Calculated properties

Within v2-sregTM, In$_4$Al$_2$NSb$_5$ (Pm, #6) is found to have a density of states within about 0.4 eV of the Fermi energy of 0.156 states/eV per atom.
Within DFT (LDA), HI (Fm$\bar{3}$m, #225) (pressurized to 1.5 GPa) is found to have an optical reflectivity at a wavelength of 589 nm of 68.81 %, a n(589 nm) of 4.715, an extinction coefficient at 589 nm of 5.273, a n(193 nm) of 1.964 and an extinction coefficient at 193 nm of 1.135.
Within DFT (r2SCAN), AuCd2AlTe4 (I-42m) is found to have a lowest Γ-point phonon frequency excluding acoustic modes (imaginary reported as negative) of 23.52 cm⁻¹.
U$_4$ReOsAl$_6$ (P$\bar{3}$m1, #164) (+4.5% [0001] uniaxial strain, lateral dimensions fixed) was studied in DFT-PBEsol, where its avg. NN distance r$_{NN}$ equals 2.776 Å, its minimum first-shell coordination distance d$_{min}$ of Os equals 2.776 Å and its longest center-to-vertex distance in the Os coordination polyhedron equals 3.036 Å.
ordered Pt$_3$In$_{0.5}$Al$_{0.5}$ (P4/mmm, #123) was studied in SCAN, where its density of states within about 0.2 eV of the Fermi energy equals 0.599 states/eV per atom.
MgAl$_2$GeO$_6$ (P$\bar{3}$m1, #164) was studied in r2SCAN+D3(BJ), where its directionally averaged hole effective mass (harmonic mean) equals 1.268 m0 and its median photon energy hν for optical transitions equals 11.31 eV.
Zn$_7$CuO$_8$ (P4/mmm, #123) was studied in HISS, where its total magnetic moment per atom equals 0.06 μB/atom.
Within SCAN+rVV10, PbSi$_3$CGe$_3$ (P3m1, #156) is found to have an average volume per atom of 20.3 Å³ per atom.
Y$_3$Ag$_2$Al$_7$ (R$\bar{3}$m, #166) was studied in DFT (r2SCAN), where its length of lattice vector a equals 5.533 Å, its c equals 26.23 Å, its crystal density equals 4.810 g/cm^3 and its avg. NN distance r$_{NN}$ equals 2.808 Å. Measurements on it find a = 5.543, c = 26.256 Å (polycrystal, powder XRD).
GaLuO$_3$ (Cmcm, #63) was studied in SevenNet-0 (machine-learned potential), where its isotropic shear modulus μ (Hill approximation) equals 87.12 GPa, its modulus of elasticity (Hill average) equals 225.7 GPa, its Hill-averaged Poisson ratio equals 0.295, its longitudinal wave speed c$_L$ in a polycrystal equals 5.730 km/s, its polycrystalline transverse sound velocity equals 3.090 km/s and its Debye temperature from elastic constants equals 466.7 K.
TaNbNi$_2$Si$_2$ (Pmn2$_1$, #31) (pressurized to 4 GPa) was studied in DFT (r2SCAN), where its density of states within about 0.4 eV of the Fermi energy equals 0.552 states/eV per atom.
Within DFT-PBEsol, cubic perovskite SrSiO$_3$ ((001) in-plane biaxial strain of -1.5%) is found to have a total energy per atom referenced to zero strain of 5.510 meV per atom and a half-trace of the in-plane stress tensor (compression negative) of -5.862 GPa.